DFT results

LaGe2 (space group I4/mmm) by DFT (PBEsol) => energy of formation -0.45 eV/atom
Cd4SnS6 (space group Cc) by DFT (PBE) => energy of formation -0.53 eV/atom
Zr3TiN4 (space group R-3m) by MACE-MPA-0 (machine-learned potential) => energy of formation -1.72 eV/atom
B2 CoHf (space group Pm-3m) by PW91 => energy of formation -0.41 eV/atom; vs experiment: formation enthalpy = -85.7 kJ/mol (by direct synthesis calorimetry)
ordered W0.5Mo0.5Se3 (space group Amm2) by DFT (PBEsol) => energy of formation 0.18 eV/atom
IrSbS (space group Pmn21) by PET-MAD-S 1.6+D3(BJ) (machine-learned potential) => energy of formation -0.62 eV/atom
In3NSb2 (space group P3m1) by DFT (PBEsol) => energy of formation 0.26 eV/atom
SiC (space group P-6m2) by DFT (PBE) (remark: doubtful: it includes the strain energy of another functional's geometry) => energy of formation 1.04 eV/atom; vs experiment: SiC (phase not stated): formation enthalpy = -15 kcal/mol (298 K)